Simulation summary

compound & space group & case & observed & theory & result \\
\hline
ordered In$_{0.5}$Al$_{0.5}$P$_{0.25}$As$_{0.75}$ & R3m & strained +1.12% in shear between [1$\bar{1}$00] and [11$\bar{2}$0] & - & HSE06 & computed smallest direct gap 1.467 eV; energy relative to the unstrained cell 0.402 meV/atom; shear stress 0.461 GPa \\
SnSi7 & Pmm2 & on the lattice of GeSi7 & - & evGW0@r2SCAN & computed smallest direct gap 0.826 eV \\
Ba3Lu4O9 & R3 & +1.5% uniaxial strain along [1-100] & unstrained Ba3Lu4O9 (R3): band gap 5.64 eV (powder, diffuse reflectance) & r2SCAN+SOC & computed smallest direct gap 3.767 eV \\
Ag$_3$AuO$_2$ & R$\bar{3}$m & - & - & HSEsol & computed smallest direct gap 1.532 eV \\
LiLaSe₂ & No. 164 & - & - & GW (G0W0 from HSE06) & computed smallest direct gap 3.271 eV \\
YSc$_2$InN$_4$ & Cmmm & +1% biaxial strain in (001), no Poisson relaxation & - & HSE06 & computed smallest direct gap 1.872 eV; energy relative to the unstrained cell 3.350 meV/atom; mean in-plane stress, positive in tension 4.563 GPa \\
Cd2PbSTe2 & P3m1 & on the lattice of Cd2HgSTe2 & - & SCAN & computed smallest direct gap 1.232 eV \\
CsSn$_2$F$_5$ & I4/mmm & same cell size and shape as CsPb$_2$F$_5$ & - & HSE06 & computed smallest direct gap 3.939 eV \\